First-principles data

| compound | symmetry | system | experiment | functional | volume per atom [Å^3/atom] |
|---|---|---|---|---|---|
| NaCl-type BaTe | - | - | volume = 42.62 Å³/atom (diffraction) | DFT (LDA) | 40.6 |
| Li2InGaTe4 | I-4, #82 | - | - | PET-OMAD-S (machine-learned potential) | 30.9 |
| zinc-blende AlAs | F-43m, #216 | at a pressure of 4 GPa | AlAs (F-43m) at ambient pressure: volume = 22.67 Å³/atom (diffraction) | PBE+D3 | 22.0 |
| NbMo | Pm-3m | - | - | DFT-PBE | 16.8 |
| Ga2AlP3 | I-4m2, #119 | - | - | DFT-PBEsol | 20.2 |
| A15 V3As | - | - | - | DFT (LDA) | 12.5 |
| ZnSiN2 | P3m1, #156 | - | - | DFT-PBEsol | 10.5 |
| Cd2AuSn | F-43m | - | - | PET-OMAD-S (machine-learned potential) | 21.1 |
| AlSb | F-43m | - | volume = 28.86 Å³/atom (diffraction) | DFT-PBE | 30.3 |
| Ta2NbCN2 | P3m1, #156 | - | - | DFT-PBEsol | 10.8 |
| BeHgS2 | R3m, #160 | uniaxial strain ∥ [0001]: +2.4% | - | PET-OMat-S (machine-learned potential) | 20.2 |
| Li2RhAl | F-43m, #216 | - | volume = 13.57 Å³/atom (diffraction) | DFT-PBEsol | 13.1 |